Experimentally, AlTi (tetragonal P4/mmm) has a = 2.831, c = 4.067 Å (phase in multiphase Ta-doped Ti-Al alloy, XRD Rietveld refinement). Experimentally, AlTi (γ, tetragonal, P4/mmm) has a density of 3.84 g/cm³.
Q: What does PBE give for L10 AlTi?
A: The a-axis lattice constant is 2.821 Å, the cell parameter along the c axis is 4.077 Å, the crystal density is 3.830 g/cm3 and the average distance from each atom to its closest neighbor is 2.821 Å.

Task: estimate the PBEsol result for Nb4VC5 in R-3m (at 2 GPa).
Answer: a-axis lattice constant 3.104 Å, cell parameter along the c axis 37.77 Å, crystal density 7.631 g/cm3, average distance from each atom to its closest neighbor 2.179 Å, distance from carbon to the closest atom in its first coordination shell 2.118 Å and longest center-to-vertex distance in the C coordination polyhedron 2.219 Å

Q: What does r2SCAN give for ordered W0.5Mo0.5Al5 in P312, No. 149 (at 8 GPa)?
A: The a-axis lattice constant is 4.777 Å, the cell parameter along the c axis is 8.691 Å, the crystal density is 5.314 g/cm3, the average distance from each atom to its closest neighbor is 2.691 Å, the distance from tungsten to the closest atom in its first coordination shell is 2.692 Å and the longest center-to-vertex distance in the W coordination polyhedron is 2.758 Å.

Task: estimate the r2SCAN result for Ti6TaZrSi8 in Pmm2, No. 25 (at 8 GPa).
Answer: a-axis lattice constant 3.605 Å, b-axis lattice constant 7.562 Å, cell parameter along the c axis 8.367 Å, crystal density 5.708 g/cm3, average distance from each atom to its closest neighbor 2.603 Å and distance from titanium to the closest atom in its first coordination shell 2.559 Å

Q: What does PBE+U give for Cd3CoMn8O16 in C222?
A: The a-axis lattice constant is 8.299 Å, the b-axis lattice constant is 8.393 Å and the cell parameter along the c axis is 9.838 Å.

Experiment gives unstrained NbNaO3 (orthorhombic, Pbcm) a density of 4.55 g/cm³.
Q: What does PBEsol give for NbNaO3 in R3m, No. 160 (-0.8% uniaxial strain along [0001])?
A: The a-axis lattice constant is 5.579 Å, the cell parameter along the c axis is 6.829 Å, the crystal density is 4.435 g/cm3, the average distance from each atom to its closest neighbor is 2.006 Å, the distance from sodium to the closest atom in its first coordination shell is 2.529 Å and the longest center-to-vertex distance in the Na coordination polyhedron is 2.529 Å.

Q: What does r2SCAN give for PdTiZr2Si4 in Pm, No. 6 (+4.5% uniaxial strain along [001])?
A: The a-axis lattice constant is 5.254 Å, the b-axis lattice constant is 3.668 Å, the cell parameter along the c axis is 6.894 Å, the crystal density is 5.642 g/cm3, the average distance from each atom to its closest neighbor is 2.559 Å and the distance from silicon to the closest atom in its first coordination shell is 2.479 Å.

When CaMn2Sb2 (P-3m1) is measured, a = 4.536, c = 7.493 Å (single crystal, single-crystal XRD).
Task: estimate the PBE result for CaMn2Sb2 in P-3m1.
Answer: a-axis lattice constant 4.457 Å, cell parameter along the c axis 7.460 Å, crystal density 5.091 g/cm3 and average distance from each atom to its closest neighbor 2.762 Å

Q: What does PBE give for Ti3AlB in Pm-3m?
A: The a-axis lattice constant is 4.269 Å, the crystal density is 3.871 g/cm3, the average distance from each atom to its closest neighbor is 2.312 Å, the distance from titanium to the closest atom in its first coordination shell is 2.135 Å and the longest center-to-vertex distance in the Ti coordination polyhedron is 2.135 Å.

Q: What does PBE+D3(BJ) give for AlBN2 in P-3m1 (at 0.5 GPa)?
A: The a-axis lattice constant is 2.866 Å, the cell parameter along the c axis is 13.48 Å, the crystal density is 2.280 g/cm3, the average distance from each atom to its closest neighbor is 1.655 Å, the distance from aluminum to the closest atom in its first coordination shell is 1.655 Å and the longest center-to-vertex distance in the Al coordination polyhedron is 1.655 Å.

In the lab, Ta2O5 (α, tetragonal) shows a density of 8.53 g/cm³ (X-ray).
Task: estimate the PBEsol result for Ta2O5 in C2/m (started as C2/m).
Answer: a-axis lattice constant 8.560 Å, b-axis lattice constant 6.725 Å, cell parameter along the c axis 5.796 Å, crystal density 5.847 g/cm3, average distance from each atom to its closest neighbor 1.878 Å and cell angle beta (conventional cell) 131.2 degrees

Task: estimate the PBEsol result for Zr2Ti2VN5 in R-3m (-1.6% biaxial strain in the (0001) plane).
Answer: a-axis lattice constant 3.013 Å, cell parameter along the c axis 37.93 Å, crystal density 6.669 g/cm3, average distance from each atom to its closest neighbor 2.132 Å, distance from vanadium to the closest atom in its first coordination shell 2.081 Å and longest center-to-vertex distance in the V coordination polyhedron 2.081 Å